Computed values

| crystal | space group | method | V/N [Å³/atom] | measured |
|---|---|---|---|---|
| TiV2Mn | Immm | r2SCAN | 13.2 | - |
| trigonal K3CdCr2Cl9 | #164 | r2SCAN+U+rVV10 | 25.0 | - |
| orthorhombic Sr2MgBiP | #36 | r2SCAN+rVV10 | 30.2 | - |
| Fe3Zn4 | P63/m | r2SCAN | 13.0 | - |
| orthorhombic PdCr2O6 | #58 | r2SCAN+U | 10.3 | - |
| tetragonal La2Cu3AlGe4 | #115 | r2SCAN | 18.6 | - |
| RbAuScTe3 | P21/m | r2SCAN+rVV10 | 32.0 | - |
| hexagonal Cs3Te2S | #189 | r2SCAN+rVV10 | 47.6 | - |
| monoclinic FrZnBr3 | #12 | r2SCAN+rVV10 | 35.3 | - |
| tetragonal Ta3Fe2 | #123 | r2SCAN | 15.2 | - |
| La2CoB10 | Pbam | r2SCAN | 10.4 | - |
| AuGaBr5 | C2/c | r2SCAN+rVV10 | 31.1 | - |
| orthorhombic Ti4Mo3Ga | #47 | r2SCAN | 15.7 | - |
| orthorhombic LaPdGaAl2 | #44 | r2SCAN | 20.3 | - |
| triclinic C10H8BiCl3N2 | #2 | r2SCAN+rVV10 | 13.0 | volume 13.24 Å³/atom (100 K, diffraction) |
| Ba2Pd3PtAs4 | P-4m2 | r2SCAN | 21.2 | - |
| trigonal KAlW2O8 | #164 | r2SCAN | 15.7 | - |
| orthorhombic LiRaYO3 | #63 | r2SCAN | 15.2 | - |
| monoclinic Tl3DyTm2Se6 | #12 | r2SCAN+rVV10 | 27.9 | - |
| monoclinic C6H7BrN2O3Pb | #14 | r2SCAN+rVV10 | 11.7 | volume 12.17 Å³/atom (296 K, diffraction) |
| monoclinic NiThI | #12 | r2SCAN+rVV10 | 28.6 | - |
| monoclinic Ni3P2 | #12 | r2SCAN | 11.7 | - |
| YbCuPb | P63/mmc | r2SCAN | 22.5 | - |
| Sr2PtO4 | Cmce | r2SCAN | 14.1 | - |
| tetragonal Hf2NbNi | #123 | r2SCAN | 17.9 | - |
| orthorhombic InGeF5 | #71 | r2SCAN | 16.4 | - |
| La3Ag2Sn | Cmmm | r2SCAN | 29.0 | - |
| monoclinic PbPt(SO4)2 | #12 | r2SCAN | 14.7 | - |
| SrMgPd | P-62m | r2SCAN | 24.9 | - |
| MnBrCl2 | C2/m | r2SCAN+U+rVV10 | 25.0 | - |
| hexagonal Ta2Mn3Si | #194 | r2SCAN | 13.5 | - |
| monoclinic La6Au2NS | #14 | r2SCAN+rVV10 | 27.7 | - |